Simulation summary

r2SCAN+rVV10 gives HfH<sub>2</sub>P<sub>2</sub>O<sub>6</sub> (No. 164) a cell volume per atom of 12.2 A^3/atom.
vdW-DF3-opt2 gives La2PCl2 (R-3m) a layer exfoliation energy of 13.1 meV/Å².
r²SCAN gives KLaPtO4 (P-421m) a theoretical density of 6.97 g/cm3, an energy relative to competing phases of 111 meV atom⁻¹, a crystal binding energy relative to isolated atoms of 5.03 eV atom⁻¹ and a density of states at the Fermi level of 0.08 per eV per atom.
r²SCAN predicts that the V<sub>Ti</sub>[0] defect in Pt<sub>2</sub>NiTi (No. 63) has a net magnetic moment of the vacancy supercell relative to the pristine supercell of 2.79 Bohr magnetons.
G0W0 from r2SCAN gives InZn<sub>2</sub>LiO<sub>4</sub> (No. 82) a quasi-particle gap from single-shot GW of 3.12 eV.
r²SCAN predicts that cadmium orthophosphate (No. 166) has a magnetic moment of 0.00 μ_B/atom.
RPBE predicts that a (111) slab of Ni<sub>4</sub>MgTb (No. 216) has a DFT-RPBE adsorption energy E<sub>ads</sub> of C of 1.66 eV, a DFT-RPBE adsorption energy E<sub>ads</sub> of O of -1.41 eV and a RPBE adsorption energy difference E<sub>ads</sub>(C) − E<sub>ads</sub>(O) of 3.08 eV.
DD-RSH-CAM with spin-orbit coupling gives double perovskite cesium sodium bismuth chloride a calculated bandgap of 5.29 eV. In the lab, it shows an optical gap of 3.42 eV (UV-vis absorption).
VASP (HSE06) gives ⅓ H + ⅓ OH + ⅓ SH on Si(111) an ionisation potential of 5.25 eV and a vacuum level relative to the conduction band minimum of 4.08 eV.
HSE06 gives TiSi<sub>2</sub>N<sub>4</sub> (No. 164) a calculated E<sub>g</sub>^dir of 2.73 eV.
r²SCAN gives Hf<sub>4</sub>CS (No. 160) an E<sub>f</sub> of -0.96 eV atom⁻¹.
r2SCAN+rVV10 predicts that Zn<sub>3</sub>Te<sub>2</sub>Br<sub>2</sub> (No. 8) has a magnetic moment of 0.00 μ_B/atom.
r2SCAN+rVV10 predicts that indium(III) arsenate (No. 141) has a cell volume per atom of 12.0 A^3/atom.
Our DFT code (PBE) predicts that the Mo Σ5(310) GB with both B and N has a γ<sub>GB</sub> of -1.10 J/m^2, a GB embrittlement potency of -0.069 eV per solute and an expansion normal to the grain boundary of 0.545 Å.
a learned potential, which relaxed it where DFT didn't predicts that NiPbTeO<sub>6</sub> (No. 149) has an equilibrium volume predicted by a machine-learned interatomic potential of 13.01 A^3/atom, a formation energy from geometry optimization with a machine learning interatomic potential alone of -1.093 eV atom⁻¹ and an energy relative to competing phases after MLIP-only relaxation of 25 meV atom⁻¹.
HSE06, with the vacuum from r2SCAN+rVV10 gives the (010) surface of Hg4Se3S5O28 (P1) a HSE06 ionisation potential (IP) of 9.65 eV and an E<sub>vac</sub> − E<sub>CBM</sub> (HSE06, most stable face) of 5.69 eV.